Calculated properties

1. Ce2NiRh3 (R-3m): r2SCAN+rVV10 bulk modulus 166 GPa
2. Ta3Pd7Au2 (I4/mmm): r2SCAN meta-GGA bulk modulus 225 GPa
3. W3Al2Si4 (C2): r2SCAN meta-GGA bulk modulus 215 GPa
4. Ti2Ta2C3 (C2/m): r2SCAN meta-GGA bulk modulus 233 GPa
5. BaCdP (C2/m): r2SCAN meta-GGA bulk modulus 45 GPa
6. TbMn6Ge6 (P6/mmm): r2SCAN meta-GGA bulk modulus 133 GPa
7. pyr-ferric fluoride: r2SCAN+U bulk modulus 59 GPa [measured: FeF3 (R-3c): bulk modulus 12 GPa (powder, high-pressure energy-dispersive X-ray diffraction)]
8. BaPd5Si12 (C2/m): r2SCAN meta-GGA bulk modulus 119 GPa
9. Na2U2O7 (disodium diuranate) (C2/m): r2SCAN meta-GGA bulk modulus 71 GPa
10. YMn4Al8 (I4/mmm): r2SCAN meta-GGA bulk modulus 96 GPa
11. ordered AgInTe0.5Se1.5 (C2): r2SCAN+rVV10 bulk modulus 51 GPa
12. Cu4Ag (P4/nmm): r2SCAN meta-GGA bulk modulus 144 GPa
13. crednerite CuMnO2: r2SCAN meta-GGA bulk modulus 129 GPa [measured: bulk modulus 116 GPa (monoclinic distorted delafossite, powder, synchrotron XRD in diamond anvil cell)]
14. Ta2Co (I4/mcm): r2SCAN meta-GGA bulk modulus 237 GPa
15. SrGe2P2 (P42mc): r2SCAN+rVV10 bulk modulus 58 GPa
16. CdZn2Te2S (Cmc21): r2SCAN+rVV10 bulk modulus 56 GPa
17. ZnIn2GeN4 (Pc): r2SCAN+rVV10 bulk modulus 164 GPa
18. NiAl7Ru8O32 (P-1): r2SCAN meta-GGA bulk modulus 229 GPa
19. MoPd4 (R-3m): r2SCAN meta-GGA bulk modulus 202 GPa
20. GdMg2Ir (Cmcm): r2SCAN meta-GGA bulk modulus 73 GPa
21. Gd2Ru2O7 (Fd-3m): r2SCAN+U bulk modulus 205 GPa
22. PbZrO4 (P2/c): r2SCAN+rVV10 bulk modulus 146 GPa
23. L11 PtCu (R-3m): r2SCAN meta-GGA bulk modulus 219 GPa
24. CoAu2O5 (P-1): r2SCAN meta-GGA bulk modulus 50 GPa
25. YNi5B2 (Immm): r2SCAN meta-GGA bulk modulus 196 GPa
26. Li3BaIn9 (C2/m): r2SCAN meta-GGA bulk modulus 38 GPa
27. Ti2NbSn (Fm-3m): GGA-PBEsol bulk modulus 146 GPa
28. ordered AuIn0.5Ga0.5O2 (P-3m1): r2SCAN meta-GGA bulk modulus 155 GPa
29. Sc6FeAl2 (P-62m): r2SCAN meta-GGA bulk modulus 69 GPa
30. Hf2SiSe2 (R-3m): r2SCAN+rVV10 bulk modulus 49 GPa
31. Nd5GeS4 (I4/m): r2SCAN+rVV10 bulk modulus 87 GPa
32. ordered PbZr0.5Ti0.5O3 (P4mm): r2SCAN+rVV10 bulk modulus 123 GPa [measured: PbZr0.5Ti0.5O3 (alloy): bulk modulus 76 GPa (ceramic, sample possibly porous)]